Computed values

GaAlB3N5 (R3m, no. 160), P = 10 GPa / r²SCAN / lowest Γ-point phonon frequency excluding acoustic modes (imaginary reported as negative): 127.5 cm^-1
GaAl3N2P2 (P3m1, no. 156) / PET-OMat-S (machine-learned potential) / volume: 15.6 Å³/atom
RbK5P2 (P3m1), -1.5% biaxial strain in the (0001) plane / r²SCAN / lowest Γ-point phonon frequency excluding acoustic modes (imaginary reported as negative): 53.25 cm^-1
Mg3HgZn2S2Se4 (P1, no. 1) / evGW0@PBEsol / calculated band gap Eg: 2.59 eV
Bi2STeCl2 (P3m1, no. 156) / LDA (remark: without LO-TO splitting) / highest phonon wavenumber at q = 0 (without LO–TO splitting): 255 cm^-1
Tl2BiOF5 (I4mm) / PBEsol (remark: doubtful: two programs disagree under PBEsol) / CBM effective mass: 3.00 m₀
AgGaGeSe4 (I-4, no. 82), +2.4% strain applied along the [100] axis / GW (G0W0@HSE06) / calculated band gap Eg: 2.53 eV [experimental value: unstrained Ag0.5Ga0.5Ge0.5Se2 (alloy, I-42d): band gap = 1.86 eV]
CaAl3Au4 (P4/mmm, no. 123) / HSE06 / lowest Γ-point phonon frequency excluding acoustic modes (imaginary reported as negative): -28.01 cm^-1
TiCo2P2 (P-3m1, no. 164) / HSE06 / mean density of states in a window of roughly ±0.2 eV centred on EF: 0.335 states/eV per atom
Li2AgBiBr6 (R3, no. 146), +1% (0001) biaxial strain / HSE12s / calculated smallest direct gap: 4.034 eV
3R-niobium(IV) sulfide (R3m, no. 160) / LDA / volume: 18.0 Å³/atom
Zn2SnSiP4 (I-4, no. 82) / PBEsol / ΘD (elastic): 408.4 K